| formula | symmetry | experiment | functional | result |
|---|---|---|---|---|
| Lu4Y2O9 | C2/m, monoclinic | - | r2SCAN+rVV10 | density 8.68 g/cm³; energy above competing phases 22 meV/atom; cohesive energy 7.41 eV/atom |
| La2MgZrO6 | Fm-3m, cubic | - | DFT (r2SCAN) | net magnetic moment 0.0 μB/atom |
| Na2YbCdSb2 | Pmc21, orthorhombic | - | DFT (r2SCAN) | formation energy -0.7 eV/atom |
| LiMn6In2Sn4 | Amm2, orthorhombic | - | DFT (r2SCAN) | volume 19 Å³/atom |
| BaYAgTe3 | Cmcm | - | DFT (r2SCAN) | formation energy -1.5 eV/atom |
| Ba2InO3Cl | P4/nmm | - | hybrid DFT (HSE06) | calculated least direct gap 4.10 eV |
| CrVMoO7 | R3, rhombohedral | CrVMoO7 (P-1): volume 13.91 Å³/atom (153 K, diffraction) | r2SCAN+U | volume 17 Å³/atom |
| yttrium tetraboride (YB4) | P4/mbm, tetragonal | density 4.36 g/cm³ (tetragonal, theoretical density) | DFT (r2SCAN) | density 4.33 g/cm³; energy above competing phases -115 meV/atom; cohesive energy 6.44 eV/atom; states at Fermi level 0.10 per eV per atom |